With SevenNet-0 (machine-learned potential), we obtain for MnCo<sub>2</sub>Ni [Pmm2, orthorhombic] a bulk modulus of 137 GPa.

Calculations on a (0001) slab of hexagonal diamond Si (9.5 Å layer with hydrogen surface passivation) with HSE06 yield an ionization potential of 5.01 eV.

Calculations on a (010) slab of In<sub>3</sub>GaAs<sub>2</sub>Sb<sub>2</sub> [Cm, monoclinic] (8.8 Å thin film) with PBEsol yield a surface energy of 0.49 J/m2.

Experiment gives BiSeI (Pnma) a = 8.697, b = 4.221, c = 10.574 Å (293 K, diffraction, on the paper's own axes) and a density of 7.16 g/cm³ (298 K, X-ray). With PBE, we obtain for BiSeI [Pnma, orthorhombic] a lattice constant a of 8.806 Å, a lattice constant b of 4.252 Å, a lattice constant c of 12.07 Å, a density of 6.098 g/cm³, a mean distance to the nearest neighbour of 2.913 Å and a shortest distance between two atoms of 2.745 Å.

Calculations on a (100) slab of LuRu<sub>2</sub>Si<sub>2</sub> [I4/mmm, tetragonal] (4.2 Å thin film) with r²SCAN yield a surface energy of 2.37 J/m2.

Calculations on B substituting for Ge (6-fold site) in Ge3Si3N8 [Imm2] (1 in 6) with PBEsol yield a net spin moment of the cell of 0.998 μB and a largest spin moment on one atom of 0.176 μB.

With PBE, we obtain for a neutral Zr vacancy in ZrWCB [R3m] (28-atom cell) a mean outward shift of the defect site's first shell of neighbours of -0.039 Å and a largest shift of a host atom of 0.135 Å.

With PBEsol, we obtain for a (001) slab of rock-salt SnAs (11.4 Å thin film) (remark: doubtful) a surface energy of 0.49 J/m2.

With SevenNet-l3i5 (machine-learned potential), we obtain for a neutral W-on-Re antisite (next to 9 Re and 3 W) in WRe2 [P-3m1] (24-atom cell, W-rich) a formation energy of 0.21 eV.

Calculations on the neutral point defect W<sub>Mo</sub> in W<sub>2</sub>MoSi<sub>6</sub> [C222, orthorhombic] (cell size N<sub>atoms</sub> = 36) with r²SCAN yield a mean outward shift of the defect site's first shell of neighbours of 0.003 Å and a largest shift of a host atom of 0.006 Å.

In the lab, Cs2SnI6 (Fm-3m) shows an ionisation energy of 5.94 eV (powder, 300 K, UPS). Calculations on a (111) slab of Cs<sub>2</sub>SnI<sub>6</sub> [Fm-3m, cubic] (6.7 Å thin film) with PBEsol yield an ionization potential of 5.70 eV.

Calculations on the point defect Nb<sub>Ti</sub> in HfZrTi<sub>2</sub>Si<sub>8</sub> [Cm, monoclinic] (1 in every 4 substituted) with LDA yield a density of states within about 0.4 eV of the Fermi level of 0.338 states/eV per atom.

Calculations on an atomically thin sheet of TaSnS<sub>2</sub>Se<sub>2</sub> [Pm, monoclinic] (2-layer slab) with PBE+D3(BJ) yield a mean distance to the nearest neighbour of 2.530 Å, a height between the outermost atoms of 8.989 Å and a mean spacing of the layers of 5.840 Å.

With LDA, we obtain for SnGe [Pm] a density of states within about 0.4 eV of the Fermi level of 0.106 states/eV per atom.

Measurements on TiC (Fm-3m) find a mean surface energy of 1.19 J/m² (face). Calculations on a (110) slab of B3 TiC (5.0 Å thin film) with PET-OMAD-S (machine-learned potential) yield a surface energy of 1.97 J/m2.

Experimentally, CsPbI3 (orthorhombic perovskite, Pnma) has an ionisation energy of 6.25 eV (film, UPS with fitted band onset). Calculations on a (010) slab of yellow-phase CsPbI<sub>3</sub> (4.8 Å thin film) with PBEsol yield an ionization potential of 6.01 eV.

With PBEsol, we obtain for a (110) slab of CoTi [Pm-3m, cubic] (12.5 Å thin film) a work function of 4.18 eV.

With HSE06, we obtain for a (001)-oriented film of ZrO<sub>2</sub> (around 8 Å in thickness) a computed smallest direct gap of 5.519 eV.

With r²SCAN, we obtain for the point defect Ca<sub>Ba</sub> in BaAlSi [P-6m2, hexagonal] (1 in every 8 substituted) a substitution energy of 0.34 eV.

Calculations on a (010) slab of ordered Ge<sub>0.25</sub>Si<sub>0.75</sub> [Imm2, orthorhombic] (19.2 Å layer with hydrogen surface passivation) with HSE06@PBE yield a computed band gap of 1.05 eV.

With HSE06, we obtain for Ta substituting for W in WMoSe4 [P-6m2] (1 in 4) (remark: doubtful) a net spin moment of the cell of 0.500 μB and a largest spin moment on one atom of 0.087 μB.

As measured, ErP (Fm-3m) has a = 5.6 Å (powder). Calculations on NaCl-type ErP with PBE yield a lattice constant a of 5.644 Å.

Calculations on a sheet of AgNO2 [Imm2] (5 layers) with LDA yield an electron affinity of 5.97 eV.

With PBEsol, we obtain for a (100) slab of SrCa<sub>5</sub> [C2/m, monoclinic] (9.7 Å thin film) (remark: doubtful: it includes the strain energy of another functional's geometry) a surface energy of 0.58 J/m2.